First-principles data

## (100) YZnAsO surface (No. 129), 4.0 Å thick film
MACE-MPA-0 (machine-learned potential) results
surface energy: 0.71 J/m²

## TaNb2N3 (Cm), (010) surface, 5.9 Å film
DFT (PBEsol) results
work function: 4.18 eV

## HfZrSi2O8 (I-4m2), neutral Hf-on-Si antisite (site 2 of 2), 36-atom cell
DFT (PBE) results
mean outward shift of the defect site's first shell of neighbours: 0.236 Å
largest shift of a host atom: 0.256 Å

## (010) TiMo3CN surface (No. 44), 4.2 Å thick film
DFT (PBE) results
density of states within about 0.2 eV of the Fermi level: 0.659 states/eV per atom

## (100) LiC surface (No. 71), 5.4 Å thick film
optB88-vdW results
electron affinity: 2.56 eV

## InGaPAs (No. 156), Ge_Ga defect (next to 4 As), 1 of 9 replaced
PBE+D3(BJ) results
remark: doubtful: it includes the strain energy of another functional's geometry
substitution energy: 1.16 eV

## Li2Sr6SbAsO12 (No. 148)
DFT (PBEsol) results
calculated band gap: 3.09 eV

## (100) Ga5P2As3 surface (No. 44), 3.9 Å thick film
HSE06@PBE results
calculated band gap: 2.43 eV
lab value: bulk GaAs0.6P0.4 (alloy, F-43m): band gap 1.91 eV (300 K)

## (010) TiW7 surface (No. 65), 4.5 Å thick film
PET-OMAD-S (machine-learned potential) results
surface energy: 3.14 J/m²

## (110) Pb2MgSeTe2 surface (No. 107), 12.6 Å thick film
DFT (PBE) results
ionization energy: 4.49 eV

## Hg2SeTe (No. 160)
PBE0 results
calculated widest gap near the Fermi level: 1.016 eV
calculated gap between filled and empty levels: 1.016 eV

## Sr3CaMg8 (P3m1)
DFT (PBE) results
remark: doubtful: it includes the strain energy of another functional's geometry
energy of mixing from SrMg2 and CaMg2 in the P63/mmc structure: 2.971 meV/atom